Within r2SCAN-L, T′-phase La2CuO4 is found to have a volume per atom of 14 A^3/atom. Experiment gives La2CuO4 (Cmce) a volume of 13.63 Å³/atom (diffraction).